Calculated properties

We ran r²SCAN on Ca2C (P4/mmm) and found that its calculated energy gap is 0.00 eV. When YbIr2Si2 (No. 139) is calculated with r²SCAN, the calculated energy gap is 0.00 eV. When Cs2LiNbS4 (No. 2) is calculated with HSE, the calculated energy gap is 3.40 eV. When NaBeF3 (sodium trifluoroberyllate) (No. 14) is calculated with HSE, the calculated energy gap is 9.55 eV. We ran HSE on KTiO(BO3) (No. 143) and found that its calculated energy gap is 4.79 eV. We ran r²SCAN on Zr5Bi3As (No. 193) and found that its calculated energy gap is 0.00 eV. When CaCu5-type YCu5 (No. 191) is calculated with r²SCAN, the calculated energy gap is 0.00 eV. When double perovskite NaCa2IO6 is calculated with DD-r2SCANH with spin-orbit coupling, the calculated energy gap is 6.69 eV. We ran HSE on Si2P4O3F2 (No. 2) and found that its calculated energy gap is 1.40 eV. We ran HSE on CuScTe2 (No. 156) and found that its calculated energy gap is 0.83 eV. We ran HSE06+D3 on CaMgAsI (No. 166) and found that its calculated energy gap is 2.49 eV. We ran HSE on ZnCN2 (zinc cyanamide) (No. 160) and found that its calculated energy gap is 4.68 eV. As measured, ZnCN2 (I-42d) has a band gap of 4.32 eV (indirect gap). We ran HSE on SrCuScSe3 (No. 63) and found that its calculated energy gap is 1.57 eV. When Br2O (dibromine monoxide) (No. 141) is calculated with r2SCAN+rVV10, the calculated energy gap is 0.41 eV. When TlVO3 (Cm) is calculated with HSE, the calculated energy gap is 2.06 eV. We ran GW (G₀W₀@r2SCAN) on SrBrO2(ClO2) (No. 8) and found that its calculated energy gap is 4.57 eV. We ran DD-r2SCANH with spin-orbit coupling on Zn2(NH2)F3 (No. 8) and found that its calculated energy gap is 7.55 eV. When Ca3Sc2Si3O12 (Ia-3d) is calculated with HSE, the calculated energy gap is 6.04 eV. When Na3(SeO4)F (No. 215) is calculated with HSE, the calculated energy gap is 6.21 eV. When K3Cu4S4 (C2/m) is calculated with r2SCAN+rVV10, the calculated energy gap is 0.00 eV. We ran G0W0 with spin-orbit coupling on LiZnPS4 (lithium zinc thiophosphate) (No. 82) and found that its calculated energy gap is 4.57 eV. In the lab, LiZnPS4 (I-4) shows an optical gap of 3.38 eV (at an unstated temperature). We ran HSE on corderoite (Hg3S2Cl2) and found that its calculated energy gap is 3.15 eV. Experimentally, Hg3S2Cl2 (I213) has an optical gap of 3.2 eV. When BaNdO(BO3) (No. 6) is calculated with r²SCAN (remark: 4f levels left out), the calculated energy gap is 3.76 eV. When BaCuBr3 (Cc) is calculated with DD-r2SCANH with spin-orbit coupling, the calculated energy gap is 5.27 eV. When CaMgZr2N4 (No. 166) is calculated with GGA-PBEsol, the calculated energy gap is 0.65 eV. We ran r²SCAN on Li2MgSiPo4 (No. 82) and found that its calculated energy gap is 1.54 eV. We ran r²SCAN on ScZr3Ni2 (No. 42) and found that its calculated energy gap is 0.00 eV. We ran HSE on CsNbF6 (R-3) and found that its calculated energy gap is 7.67 eV. When TaO(PO4) (tantalum oxyphosphate) (No. 9) is calculated with HSE, the calculated energy gap is 5.37 eV. We ran HSE on K3Na3(NO2)Br5 (No. 8) and found that its calculated energy gap is 4.68 eV. When Cs2HfCl6 (P-3m1) is calculated with HSE, the calculated energy gap is 5.53 eV. Experiment gives Cs2HfCl6 (Fm-3m) an optical gap of 5.6 eV (powder, photoluminescence excitation maximum of the intrinsic 375 nm emission). We ran HSE on delafossite copper aluminum oxide (No. 166) and found that its calculated energy gap is 3.49 eV.